DFT results

| crystal | space group | system | functional | ΔHf [eV atom⁻¹] | experimental value |
|---|---|---|---|---|---|
| LuMg2 | No. 139 | - | r²SCAN | -0.03 | - |
| chromium monoboride | No. 141 | - | r²SCAN | 0.51 | CrB (Cmcm): formation enthalpy = -75.31 kJ/mol, or -0.3903 eV/atom (298 K) |
| K2NaPuF8 | I4/mmm | - | r²SCAN | -3.30 | - |
| Eu2Pt2SiP | P-6m2 | - | PBE | -1.11 | - |
| U2O3Cl4 | No. 12 | - | r2SCAN+rVV10 | -2.70 | - |
| PbSn3O4 | No. 129 | - | r²SCAN | -1.32 | - |
| ScPb2 | No. 63 | - | r²SCAN | -0.31 | - |
| LiBeBO3 | No. 174 | - | r²SCAN | -2.65 | - |
| YNpIr3In | No. 164 | - | r²SCAN | -0.69 | - |
| copper aluminum sulfide | No. 14 | - | r²SCAN | -0.81 | - |
| strontium tellurite | No. 161 | - | r2SCAN+rVV10 | -2.09 | - |
| MgAgAs | No. 216 | - | r²SCAN | -0.39 | - |
| NaCr2O5 | No. 15 | - | r²SCAN | -2.07 | - |
| TlZr2O5F | Cm | - | r2SCANh | -2.90 | - |
| boron phosphide | No. 194 | - | PBE | -0.05 | BP (F-43m): formation enthalpy = -115 kJ/mol (give or take 0.024, from β-rhombohedral boron and white phosphorus, at 298 K, by fluorine combustion calorimetry) |
| Cs4NiO2Br3 | No. 11 | - | r2SCAN+U | -1.67 | - |
| Sr2SiO3(CO3) | No. 4 | - | r²SCAN | -2.82 | - |
| CuMnO4 | No. 15 | - | r²SCAN | -1.10 | - |
| LaIr3Si2 | No. 74 | spin-restricted | r²SCAN | -1.03 | - |
| Li6Ir2Sn | No. 191 | - | r²SCAN | -0.27 | - |
| LaNbN3 | No. 167 | - | r²SCAN | -1.17 | - |
| YRhB | P-6m2 | - | r²SCAN | -0.64 | - |
| RbVCl3 | No. 194 | - | PBE | -1.59 | - |
| Hg2ZrOF6 | Fd-3m | - | r²SCAN | -2.59 | - |